According to GGA-PBEsol, Hf3Pd4Si4 in Immm, No. 71 has a V/N of 15.6 A^3/atom.

Experimentally, unstrained Fe (Im-3m) has a volume of 11.64 Å³/atom (10 K, diffraction). At the OFR2 level, alpha-Fe (ε_biax = +2% in the (110) plane) shows a V/N of 11.1 A^3/atom.

According to PET-OMat-S (machine-learned potential), CSi5 in P-3m1, No. 164 has a V/N of 18.1 A^3/atom.

According to GGA-PBEsol, Ta8NiC4S8 in R-3m has a V/N of 14.7 A^3/atom.

According to MACE-MPA-0 (machine-learned potential), ZrV3N4 in Cmmm has a V/N of 9.5 A^3/atom.

In the lab, unstrained Y6WO12 (R-3) shows a volume of 13.48 Å³/atom (diffraction). At the r²SCAN level, Y6WO12 in R-3, No. 148 (+1% [0001] uniaxial strain) shows a V/N of 13.6 A^3/atom.

According to GGA-PBEsol, Ta5Se4 in I4/m has a V/N of 18.1 A^3/atom.

At the r²SCAN level, ordered GaP0.5Sb0.5 in P3m1, No. 156 (P3m1 ordered phase, 25% dissimilar pairs) shows a V/N of 24.4 A^3/atom.

At the r²SCAN level, Y4AuAsSe2 in P2/m, No. 10 (-1.6% [010] uniaxial strain) shows a V/N of 24.6 A^3/atom.

At the DFT-LDA level, ordered Cd0.25Zn0.75S0.75Te0.25 in R3m, No. 160 shows a V/N of 22.3 A^3/atom.

At the GGA-PBEsol level, Pb4CdTe5 in Immm, No. 71 shows a V/N of 32.2 A^3/atom.

At the GGA-PBEsol level, Sr2ZnPBi in Cmc2_1, No. 36 (under 4 GPa) shows a V/N of 25.9 A^3/atom.

At the vdW-DF-C09 level, Rh3IrAl4 in P4/mmm (at 10 GPa) shows a V/N of 12.9 A^3/atom.

According to r²SCAN, Bi2RuNiO6 in P4/mmm, No. 123 has a V/N of 11.9 A^3/atom.

At the GGA-PBEsol level, CsCu2P in I4_1/amd, No. 141 (under 0.5 GPa) shows a V/N of 29.0 A^3/atom.

At the MACE-MPA-0 (machine-learned potential) level, Sr7Bi3O2 in I4/mmm, No. 139 shows a V/N of 30.9 A^3/atom.

According to MACE-MPA-0 (machine-learned potential), CoNi2Zn in P4mm, No. 99 has a V/N of 11.6 A^3/atom.

At the DFT-LDA level, GeC in P6_3/mmc, No. 194 shows a V/N of 15.5 A^3/atom.

According to rev-vdW-DF2, FeGe2F6 in P-1 (-1% biaxial strain in the (001) plane) has a V/N of 15.6 A^3/atom.

According to GGA-PBEsol, ZnPb3Se2Te2 in Cmmm, No. 65 has a V/N of 28.5 A^3/atom.

At the PET-OMAD-S (machine-learned potential) level, Pb3MgSe4 in R-3m (+0.75% uniaxial strain along [1-100]) shows a V/N of 26.4 A^3/atom.

Measurements on GeO2 (P42/mnm) find a volume of 9.22 Å³/atom (diffraction). According to r²SCAN, rutile GeO2 has a V/N of 9.3 A^3/atom.

At the GGA-PBEsol level, CoAu2SnIn in P3m1, No. 156 (magnetic moments reversed on every other (10-10) plane) shows a V/N of 18.7 A^3/atom.

At the DFT-LDA level, VTa8 in I4/mmm, No. 139 shows a V/N of 16.8 A^3/atom.

According to DFT-LDA, Bi4Te2S in R-3m, No. 166 has a V/N of 31.2 A^3/atom.

According to r²SCAN, Ca3Ga3Si2SbO14 in P321 has a V/N of 12.4 A^3/atom.

At the PET-OMAD-S (machine-learned potential) level, AgNbN2 in R-3m shows a V/N of 13.2 A^3/atom.

When unstrained WN (P-6m2) is measured, the volume is 10.23 Å³/atom (diffraction). According to r²SCAN, WN in P6_3mc, No. 186 (ε_biax = +0.8% in the (0001) plane) has a V/N of 10.3 A^3/atom.

According to MACE-MPA-0 (machine-learned potential), Ca3ZnO in Pm-3m, No. 221 (ε_biax = -2% in the (110) plane) has a V/N of 22.1 A^3/atom.

In experiments on Na2CO3 (C2/m), the volume is 11.52 Å³/atom (diffraction). According to BEEF-vdW, α-Na2CO3 has a V/N of 12.7 A^3/atom.

According to SevenNet-0+D3(BJ) (machine-learned potential), Cs2KYBr6 in I4/mmm, No. 139 has a V/N of 40.4 A^3/atom.

At the MACE-MPA-0+D3(BJ) (machine-learned potential) level, Sb6S2Te7 in C2/m shows a V/N of 29.7 A^3/atom.